Calculated properties

crystal & space group & case & theory & remark & longitudinal speed of sound in a polycrystal [km/s] & transverse speed of sound in a polycrystal [km/s] & elastic Debye temperature [K] & expt. \\
\hline
Ir7Ge & Fm-3m, No. 225 & - & SevenNet-l3i5 (machine-learned potential) & - & 4.828 & 2.246 & 308.6 & - \\
KTiTe2 & R3m & - & PBEsol & - & 3.487 & 2.007 & 216.6 & - \\
Cu4RuNb & F-43m, No. 216 & - & PET-OMat-S (machine-learned potential) & - & 5.393 & 2.722 & 386.7 & - \\
ZnRh7 & Fm-3m, No. 225 & - & GFN1-xTB (tight binding) & - & 4.986 & 2.744 & 377.4 & - \\
cubic BaSnO3 & Pm-3m & at 2 GPa & PET-OMAD-S (machine-learned potential) & - & 6.306 & 3.680 & 505.9 & BaSnO3 (Pm-3m) at ambient pressure: transverse speed of sound 3.814 km/s (polycrystal, 95% dense, ultrasonic pulse-echo); BaSnO3 (cubic perovskite, Pm-3m) at ambient pressure: longitudinal speed of sound 6150 m/s; BaSnO3 (cubic, Pm-3m) at ambient pressure: Debye temperature 522 K (ceramic, from elastic constants) \\
Zn4IrMn & Immm, No. 71 & - & PBEsol & not the ground state & 4.846 & 2.634 & 368.4 & - \\
Ti2KF7 & Cmmm, No. 65 & - & PBEsol & - & 6.522 & 3.473 & 491.9 & - \\
GaSb & F-43m & on the lattice of InSb & PBEsol & - & 3.239 & 2.203 & 220.1 & unstrained GaSb (zincblende, F-43m): Debye temperature 266 K (300 K) \\
BeTiIrAl & F-43m & - & PET-OMat-S (machine-learned potential) & - & 5.619 & 2.835 & 397.4 & - \\
Nb2Ta & Fd-3m, No. 227 & - & PET-OMat-S (machine-learned potential) & - & 4.585 & 1.823 & 230.9 & - \\
Mn4Pd8MgGaBi2 & C2/m & - & PBEsol & - & 3.909 & 1.490 & 200.0 & - \\
Co3ZrSc2 & P4/mmm, No. 123 & - & PBEsol & - & 5.664 & 3.011 & 406.6 & - \\
ZnPtVLi & F-43m, No. 216 & - & LDA & - & 5.104 & 2.689 & 383.2 & - \\
CrZrHf2N4 & Pmmm, No. 47 & - & PBEsol & - & 6.685 & 3.841 & 572.8 & - \\
AuCo7 & Fm-3m, No. 225 & - & BEEF-vdW & doubtful: the cell is unstable against strain in DFT & 5.109 & 2.668 & 387.8 & - \\
ZnEu & Pnma, No. 62 & at the lattice parameters of EuAg & r²SCAN & - & 2.544 & 1.313 & 142.8 & - \\